Calculated properties

trigonal ordered ZnS0.5Te0.5 (space group #156) by revPBE+U => volume 25 Å³ per atom
tetragonal BaO6Ru2Sr (space group #123) by r2SCAN => volume 13 Å³ per atom
Ga5AlN3Sb3 (space group Pm), -1% biaxial strain in the (010) plane by MACE-MPA-0 (machine-learned potential) => volume 22 Å³ per atom
orthorhombic Ba5In4S7Te4 (space group #44), under biaxial strain of -1% in the (001) plane by MACE-MPA-0+D3(BJ) (machine-learned potential) => volume 31 Å³ per atom [measured: unstrained Ba5In4S7Te4 (Imm2): volume 31.43 Å³/atom (293 K, diffraction)]
monoclinic ordered Ta0.75Nb0.25C (space group #12), under biaxial strain of +3% in the (001) plane by PBEsol => volume 11 Å³ per atom
In2AlAs3 (space group P3m1) by PBEsol => volume 26 Å³ per atom
HfO2 (space group Pca21) by SevenNet-l3i5 (machine-learned potential) => volume 11 Å³ per atom [measured: HfO2 (P21/c): volume 11.53 Å³/atom (diffraction)]
trigonal ordered ZnCl1.5Br0.5 (space group #156) by PET-MAD-S 1.6+D3(BJ) (machine-learned potential) => volume 22 Å³ per atom
orthorhombic Mo2ReSe8W (space group #25), under biaxial strain of -2% in the (010) plane by PBE+D3(BJ) => volume 19 Å³ per atom
cubic CaO3Sn by revTPSS => volume 13 Å³ per atom [measured: volume 10.97 Å³/atom (diffraction)]
monoclinic AsIn3PSb (space group #8), under biaxial strain of -3.6% in the (001) plane by PBE => volume 29 Å³ per atom
monoclinic GaN4ScY2 (space group #10) by r2SCAN => volume 13 Å³ per atom
orthorhombic B7N8Sb (space group #25) by LDA => volume 10 Å³ per atom
trigonal NSn6 (space group #163) by GFN1-xTB (tight binding) => volume 18 Å³ per atom
In2Ga2Se3Te (space group P3m1) by PBE+D4 => volume 28 Å³ per atom
ZrTaW4N6 (space group P3m1) by PBEsol => volume 10 Å³ per atom